Calculated properties

crystal & symmetry & system & functional & remark & result & experiment \\
\hline
monoclinic Ni₃PdSiGe₃ & Pm & - & PW91 & doubtful: it includes the strain energy of another functional's geometry & E_form -0.26 eV atom⁻¹ & - \\
AgH & P63mc & - & GGA-PBEsol & - & theoretical Eg^dir 1.974 eV & - \\
tetragonal TiLaO₂S & P4/mmm & 12 GPa & AM05 & - & density of states N(E) averaged over approximately EF ± 0.2 eV 0.337 states/eV per atom & - \\
trigonal Cd₅MgS₃Se₃ & P3m1 & - & HSE06@PBE & - & theoretical band-gap energy 1.67 eV & - \\
tetragonal GeSi₃ & P4̄m2 & - & GGA-PBE & - & lowest zone-centre optic mode frequency (negative when imaginary) 121.7 cm⁻¹ & - \\
rhombohedral GaInNAs & R3m & uniaxially strained by -3% along [112̄0] & GGA-PBEsol & - & volume 18.4 Å3/atom & - \\
rhombohedral NbCr₃Li₂O₈ & R3̄m & - & MACE-MPA-0 (machine-learned potential) & not the ground state & elastic modulus C44 40.78 GPa; ν_VRH 0.314; longitudinal wave speed cL in a polycrystal 6.230 km/s; speed of sound (shear waves, polycrystal) 3.247 km/s; Debye temperature derived from elastic moduli 485.7 K & - \\
tetragonal GaAlP₂ & P4̄m2 & - & GGA-PBE & - & hole effective mass (harmonic mean over directions) 0.278 m₀ & - \\
MoO2 & - & sheet & HSE & - & valence band maximum below the vacuum level 7.33 eV & - \\
tetragonal perovskite TiPbO₃ & - & - & SCAN & - & volume 12.7 Å3/atom & volume = 12.66 Å³/atom (90 K, diffraction) \\
nitratine (NaNO₃) & R3̄c & - & MACE-MPA-0 (machine-learned potential) & - & volume 13.3 Å3/atom & volume = 12.48 Å³/atom (293 K, diffraction) \\
monoclinic GeSi₂O₆ & C2 & - & PBE0@PBE & - & theoretical Eg^dir 7.652 eV & - \\
orthorhombic Ni₂CrB₃ & Amm2 & - & GGA-PBE & doubtful: it includes the strain energy of another functional's geometry & E_form -0.27 eV atom⁻¹ & - \\
monoclinic AlYIn₂Sc₂N₆ & Cm & - & GGA-PBE & - & me* 0.31 m₀ & - \\
MoSe₂ & - & nanosheet & PBE0@PBE & - & theoretical Eg^dir 2.735 eV & - \\
ScBCO & - & nanosheet & GGA-PBEsol & without LO-TO splitting & maximum zone-center phonon frequency (no LO-TO splitting) 728 cm⁻¹ & - \\
C15 NaPt2 & Fd-3m & - & GGA-PBE & without LO-TO splitting & maximum zone-center phonon frequency (no LO-TO splitting) 232 cm⁻¹ & - \\
hexagonal Sn₃NbSe₈ & P6̄m2 & +2.4% [112̄0] uniaxial strain, lateral dimensions fixed & PBE+D3(BJ) & - & ⟨dNN⟩ 2.672 Å; shortest Se–neighbor distance in the first coordination shell 2.591 Å; largest Se–ligand distance in the first coordination shell 2.905 Å & - \\
trigonal TaZr & P3̄m1 & - & GGA-PBE & - & E_form 0.26 eV atom⁻¹ & - \\
monoclinic Sn₂GeSi₃N₈ & Pm & (001)-plane biaxial strain: -1% & GGA-PBEsol & - & strain-induced change in total energy 2.074 meV per atom; direction-averaged in-plane stress σip (positive for tension) -2.530 GPa & - \\
MgCdPI & P3m1 & +1% biaxial strain in the (0001) plane & PBEsol+D3(BJ) & - & strain-induced change in total energy 2.094 meV per atom; direction-averaged in-plane stress σip (positive for tension) 1.151 GPa & - \\
MgO & Fm-3m & +2.4% biaxial strain in the (001) plane & HSE06@PBE & - & theoretical band-gap energy 6.12 eV & unstrained MgO (rock salt, Fm-3m): band gap = 7.83 eV \\
Ti3C2Ta & P63/mmc & - & GGA-PBEsol & - & volume 12.6 Å3/atom & - \\
SiO2 & P6222 & +3% shear strain between [11-20] and [1-100] & GGA-PBE & - & strain-induced change in total energy 2.189 meV per atom; shear stress 1.663 GPa & - \\